Simulation summary

| Formula | Symmetry | System | experimental value | Method | Remark | Volume [Å³/atom] |
|---|---|---|---|---|---|---|
| Sc4SbTe4 | C2/m | -1% strain applied along the [001] axis | - | PET-MAD-S 1.6 (machine-learned potential) | - | 28.0 |
| SnCd3SeTe3 | R3m | - | - | PET-OMAD-S (machine-learned potential) | - | 26.6 |
| TiRh5 | Cmmm | - | - | optB88-vdW | - | 14.2 |
| LiAgPb2I6 | R3 | at a pressure of 8 GPa | - | mBEEF | - | 30.7 |
| NiSiO3 | R3c | - | - | DFT (PBEsol) | - | 8.4 |
| InGa2P2Sb | Imm2 | -0.75% strain applied along the [010] axis | - | DFT (PBEsol) | - | 24.3 |
| HfCuGa | Immm | - | - | DFT (PBEsol) | - | 15.7 |
| AgMn2GaTe4 | I-42m | - | - | HSE06 hybrid DFT | not the ground state | 31.8 |
| Al3GaP2N2 | I4/mmm | - | - | PET-OMAD-S (machine-learned potential) | - | 12.7 |
| cubic ReO3 | Pm-3m | at 3 GPa | ReO3 (Pm-3m) at ambient pressure: volume 13.02 Å³/atom (diffraction) | vdW-DF | - | 13.6 |
| AlBN2 | P-4m2 | - | - | SevenNet-0+D3(BJ) (machine-learned potential) | - | 8.0 |
| Li2CaBr4 | C2/m | - | - | rev-vdW-DF2 | - | 27.6 |
| VB2 | R-3m | - | VB2 (P6/mmm): volume 7.93 Å³/atom (295 K, diffraction) | DFT-LDA | - | 8.5 |
| Ni4Sn5Ge3 | P-43m | - | - | DFT (PBEsol) | - | 18.1 |
| BaAg2F8 | I422 | - | - | r2SCAN meta-GGA | - | 17.6 |
| Pb4S2SeTe | P4mm | - | - | r2SCAN meta-GGA | - | 30.0 |
| In4GaPAs4 | Imm2 | -2.4% uniaxial strain along [010] | - | HSE06 hybrid DFT | - | 26.4 |
| Fe3GaSi2 | P6/mmm | under biaxial strain of -1.6% in the (0001) plane | - | r2SCAN meta-GGA | - | 13.2 |
| gamma-CuBr | F-43m | - | volume 23.09 Å³/atom (diffraction) | DFT (PBEsol) | - | 21.8 |
| Au2GaAlSe4 | I-42m | - | - | B1WC | - | 23.8 |
| NiO | R-3m | -2% uniaxial strain along [1-100] | unstrained NiO (Fm-3m): volume 9.11 Å³/atom (diffraction) | rigid-ion Morse (force field) | - | 9.1 |
| WTi2ZrC4 | R3m | - | - | r2SCAN meta-GGA | - | 10.9 |
| Cd4SeTe3 | Pm | -1.5% biaxial strain in the (001) plane | - | HSE06 hybrid DFT | - | 33.2 |
| Cd2HgMgSSe3 | Pm | - | - | HISS | - | 27.1 |
| SnS2 | Fd-3m | -1.2% strain applied along the [001] axis | - | HSE06 hybrid DFT | - | 23.5 |
| K2NaZnF6 | I4/m | - | - | HSE06 hybrid DFT | - | 14.6 |
| Hf3ZrN4Se2 | Cm | - | - | HSE06 hybrid DFT | - | 15.0 |
| Ge2STe | Cm | - | - | DFT (PBEsol) | - | 22.8 |
| ScIn3N4 | P-43m | - | - | SCAN+rVV10 | - | 15.2 |
| FeCu3C6N6 | P-31m | - | - | PET-OMat-S (machine-learned potential) | doubtful: it relaxed to a cell whose proportions differ from the given one's by over 8% | 17.3 |
| AsN2F5 | Immm | - | - | rVV10 | - | 15.7 |
| SrCoSi6 | P4/mmm | - | - | r2SCAN+rVV10 | - | 16.2 |